At the DFT-r2SCAN level, Y2ScPd9 [P4/mmm] shows a shear elastic modulus of 57.9 GPa, a Young's modulus (Y) of 153 GPa, a negative ratio of transverse to axial strain of 0.32, a theoretical density of 9.79 g/cm3, a bulk modulus of 144 GPa and a universal anisotropy index (5G_V/GR + KV/KR − 6) of 0.51.

At the r2SCAN+rVV10 level, RbKFe2S4 [No. 5] shows a shear elastic modulus of 11.3 GPa, a Young's modulus (Y) of 29.1 GPa, a negative ratio of transverse to axial strain of 0.29, a theoretical density of 3.01 g/cm3, a bulk modulus of 21.7 GPa and a universal anisotropy index (5G_V/GR + KV/KR − 6) of 3.2.

According to DFT-r2SCAN, LaC8 [No. 191] has a shear elastic modulus of 106 GPa, a Young's modulus (Y) of 266 GPa, a negative ratio of transverse to axial strain of 0.26, a theoretical density of 3.84 g/cm3, a bulk modulus of 148 GPa and a universal anisotropy index (5G_V/GR + KV/KR − 6) of 15.

At the DFT-r2SCAN level, MnPtCu2 [No. 139] shows a shear elastic modulus of 64.1 GPa, a Young's modulus (Y) of 170 GPa, a negative ratio of transverse to axial strain of 0.33, a theoretical density of 11.8 g/cm3, a bulk modulus of 167 GPa and a universal anisotropy index (5G_V/GR + KV/KR − 6) of 1.0.

At the DFT-r2SCAN level, MgCdS2 [C2/m] shows a shear elastic modulus of 45.4 GPa, a Young's modulus (Y) of 115 GPa, a negative ratio of transverse to axial strain of 0.26, a theoretical density of 4.38 g/cm3, a bulk modulus of 80.6 GPa and a universal anisotropy index (5G_V/GR + KV/KR − 6) of 0.00.

At the DFT-r2SCAN level, Hf9W4Ni [P63/mmc] shows a shear elastic modulus of 61.7 GPa, a Young's modulus (Y) of 163 GPa, a negative ratio of transverse to axial strain of 0.32, a theoretical density of 14.5 g/cm3, a bulk modulus of 154 GPa and a universal anisotropy index (5G_V/GR + KV/KR − 6) of 0.01.

At the r2SCAN+U level, Pb3FeF9·H2O [No. 2] shows a shear elastic modulus of 21.0 GPa, a Young's modulus (Y) of 55.5 GPa, a negative ratio of transverse to axial strain of 0.32, a theoretical density of 6.72 g/cm3, a bulk modulus of 51.1 GPa and a universal anisotropy index (5G_V/GR + KV/KR − 6) of 0.74.

At the DFT-r2SCAN level, Sc2Co2Sn2C [C2/m] shows a shear elastic modulus of 41.9 GPa, a Young's modulus (Y) of 110 GPa, a negative ratio of transverse to axial strain of 0.31, a theoretical density of 6.51 g/cm3, a bulk modulus of 97.9 GPa and a universal anisotropy index (5G_V/GR + KV/KR − 6) of 0.72.

According to DFT-r2SCAN, Sr2Zn3AlGe4 [No. 115] has a shear elastic modulus of 35.7 GPa, a Young's modulus (Y) of 90.3 GPa, a negative ratio of transverse to axial strain of 0.27, a theoretical density of 5.56 g/cm3, a bulk modulus of 64.2 GPa and a universal anisotropy index (5G_V/GR + KV/KR − 6) of 1.1.

According to DFT-r2SCAN, La2Rh3AuGe4 [No. 115] has a shear elastic modulus of 24.0 GPa, a Young's modulus (Y) of 67.7 GPa, a negative ratio of transverse to axial strain of 0.41, a theoretical density of 9.29 g/cm3, a bulk modulus of 129 GPa and a universal anisotropy index (5G_V/GR + KV/KR − 6) of 11.

At the r2SCAN+rVV10 level, C16H17NO4SZn [No. 4] shows a shear elastic modulus of 5.3 GPa, a Young's modulus (Y) of 13.9 GPa, a negative ratio of transverse to axial strain of 0.31, a theoretical density of 1.63 g/cm3, a bulk modulus of 11.2 GPa and a universal anisotropy index (5G_V/GR + KV/KR − 6) of 2.1.

At the DFT-r2SCAN level, BaNiC2 [No. 38] shows a shear elastic modulus of 58.1 GPa, a Young's modulus (Y) of 145 GPa, a negative ratio of transverse to axial strain of 0.25, a theoretical density of 5.80 g/cm3, a bulk modulus of 94.3 GPa and a universal anisotropy index (5G_V/GR + KV/KR − 6) of 0.45.

At the DFT-r2SCAN level, BaCaGeO4 [No. 11] shows a shear elastic modulus of 26.4 GPa, a Young's modulus (Y) of 69.6 GPa, a negative ratio of transverse to axial strain of 0.32, a theoretical density of 4.63 g/cm3, a bulk modulus of 59.3 GPa and a universal anisotropy index (5G_V/GR + KV/KR − 6) of 2.6.

At the DFT-r2SCAN level, Ba3Zn3(TeO6)(PO4)2 [No. 150] shows a shear elastic modulus of 36.8 GPa, a Young's modulus (Y) of 97.0 GPa, a negative ratio of transverse to axial strain of 0.32, a theoretical density of 5.14 g/cm3, a bulk modulus of 85.4 GPa and a universal anisotropy index (5G_V/GR + KV/KR − 6) of 0.36.

According to DFT-r2SCAN, HoCoSi2 [No. 63] has a shear elastic modulus of 65.5 GPa, a Young's modulus (Y) of 170 GPa, a negative ratio of transverse to axial strain of 0.29, a theoretical density of 7.33 g/cm3, a bulk modulus of 135 GPa and a universal anisotropy index (5G_V/GR + KV/KR − 6) of 0.20.

At the r2SCAN+U level, CrTaO4 [No. 13] shows a shear elastic modulus of 101 GPa, a Young's modulus (Y) of 262 GPa, a negative ratio of transverse to axial strain of 0.30, a theoretical density of 7.69 g/cm3, a bulk modulus of 221 GPa and a universal anisotropy index (5G_V/GR + KV/KR − 6) of 0.45. As measured, CrTaO4 (alloy, P42/mnm) has a shear modulus of 107 GPa, a Young's modulus of 268 GPa and a bulk modulus of 181 GPa.

According to DFT-r2SCAN, Y2Au3Al6 [No. 189] has a shear elastic modulus of 38.5 GPa, a Young's modulus (Y) of 102 GPa, a negative ratio of transverse to axial strain of 0.33, a theoretical density of 7.13 g/cm3, a bulk modulus of 100 GPa and a universal anisotropy index (5G_V/GR + KV/KR − 6) of 0.44.

According to DFT-r2SCAN, La2CuN2 [I4/mmm] has a shear elastic modulus of 60.2 GPa, a Young's modulus (Y) of 153 GPa, a negative ratio of transverse to axial strain of 0.27, a theoretical density of 7.06 g/cm3, a bulk modulus of 111 GPa and a universal anisotropy index (5G_V/GR + KV/KR − 6) of 0.29.

According to DFT-r2SCAN, Tc5Si3 [No. 140] has a shear elastic modulus of 113 GPa, a Young's modulus (Y) of 298 GPa, a negative ratio of transverse to axial strain of 0.32, a theoretical density of 8.97 g/cm3, a bulk modulus of 281 GPa and a universal anisotropy index (5G_V/GR + KV/KR − 6) of 0.09. Experimentally, Tc5Si3 (phase not stated) has a density of 8.968 g/cm³ (X-ray).

At the DFT-r2SCAN level, ScMgPdZn [F-43m] shows a shear elastic modulus of 39.4 GPa, a Young's modulus (Y) of 103 GPa, a negative ratio of transverse to axial strain of 0.31, a theoretical density of 5.82 g/cm3, a bulk modulus of 91.9 GPa and a universal anisotropy index (5G_V/GR + KV/KR − 6) of 1.1.

At the DFT-r2SCAN level, V5W4 [No. 164] shows a shear elastic modulus of 46.2 GPa, a Young's modulus (Y) of 131 GPa, a negative ratio of transverse to axial strain of 0.41, a theoretical density of 12.7 g/cm3, a bulk modulus of 245 GPa and a universal anisotropy index (5G_V/GR + KV/KR − 6) of 1.3.

According to r2SCAN+rVV10, InGaSe3 [P61] has a shear elastic modulus of 18.0 GPa, a Young's modulus (Y) of 45.8 GPa, a negative ratio of transverse to axial strain of 0.27, a theoretical density of 5.27 g/cm3, a bulk modulus of 33.3 GPa and a universal anisotropy index (5G_V/GR + KV/KR − 6) of 0.07.

According to DFT-r2SCAN, wolframite-type InTaO4 has a shear elastic modulus of 76.1 GPa, a Young's modulus (Y) of 202 GPa, a negative ratio of transverse to axial strain of 0.32, a theoretical density of 8.23 g/cm3, a bulk modulus of 189 GPa and a universal anisotropy index (5G_V/GR + KV/KR − 6) of 0.32. As measured, it has a bulk modulus of 179 GPa (wolframite).

According to r2SCAN+rVV10, C9H11BrN2O3 [No. 2] has a shear elastic modulus of 5.6 GPa, a Young's modulus (Y) of 15.0 GPa, a negative ratio of transverse to axial strain of 0.34, a theoretical density of 1.83 g/cm3, a bulk modulus of 14.3 GPa and a universal anisotropy index (5G_V/GR + KV/KR − 6) of 5.6.

At the r2SCAN+rVV10 level, AsOF [No. 33] shows a shear elastic modulus of 8.3 GPa, a Young's modulus (Y) of 20.4 GPa, a negative ratio of transverse to axial strain of 0.22, a theoretical density of 3.75 g/cm3, a bulk modulus of 11.4 GPa and a universal anisotropy index (5G_V/GR + KV/KR − 6) of 1.8.

At the DFT-r2SCAN level, HfB2O5 [No. 14] shows a shear elastic modulus of 147 GPa, a Young's modulus (Y) of 367 GPa, a negative ratio of transverse to axial strain of 0.25, a theoretical density of 6.85 g/cm3, a bulk modulus of 237 GPa and a universal anisotropy index (5G_V/GR + KV/KR − 6) of 0.11. As measured, it has a bulk modulus of 223 GPa (single crystal, synchrotron single-crystal X-ray diffraction in a diamond anvil cell).

At the DFT-r2SCAN level, Zr2TiN [No. 71] shows a shear elastic modulus of 77.8 GPa, a Young's modulus (Y) of 199 GPa, a negative ratio of transverse to axial strain of 0.28, a theoretical density of 5.99 g/cm3, a bulk modulus of 146 GPa and a universal anisotropy index (5G_V/GR + KV/KR − 6) of 0.44.

At the DFT-r2SCAN level, Ba5Re3O15Cl [No. 185] shows a shear elastic modulus of 24.0 GPa, a Young's modulus (Y) of 63.3 GPa, a negative ratio of transverse to axial strain of 0.32, a theoretical density of 6.21 g/cm3, a bulk modulus of 57.8 GPa and a universal anisotropy index (5G_V/GR + KV/KR − 6) of 0.05.

At the r2SCAN+rVV10 level, SrSn2Bi [No. 123] shows a shear elastic modulus of 18.1 GPa, a Young's modulus (Y) of 48.1 GPa, a negative ratio of transverse to axial strain of 0.33, a theoretical density of 7.55 g/cm3, a bulk modulus of 46.1 GPa and a universal anisotropy index (5G_V/GR + KV/KR − 6) of 0.64.

According to DFT-r2SCAN, La4Au3Zn [No. 25] has a shear elastic modulus of 14.9 GPa, a Young's modulus (Y) of 41.3 GPa, a negative ratio of transverse to axial strain of 0.39, a theoretical density of 9.08 g/cm3, a bulk modulus of 62.2 GPa and a universal anisotropy index (5G_V/GR + KV/KR − 6) of 3.5.

According to DFT-r2SCAN, BaGeO3 [P-1] has a shear elastic modulus of 19.9 GPa, a Young's modulus (Y) of 52.8 GPa, a negative ratio of transverse to axial strain of 0.33, a theoretical density of 4.71 g/cm3, a bulk modulus of 47.4 GPa and a universal anisotropy index (5G_V/GR + KV/KR − 6) of 1.3. In the lab, BaGeO3 (hexagonal) shows a density of 4.73 g/cm³.

According to r2SCAN+rVV10, KNa4GeAs3 [No. 62] has a shear elastic modulus of 12.9 GPa, a Young's modulus (Y) of 33.3 GPa, a negative ratio of transverse to axial strain of 0.30, a theoretical density of 3.07 g/cm3, a bulk modulus of 27.2 GPa and a universal anisotropy index (5G_V/GR + KV/KR − 6) of 0.86.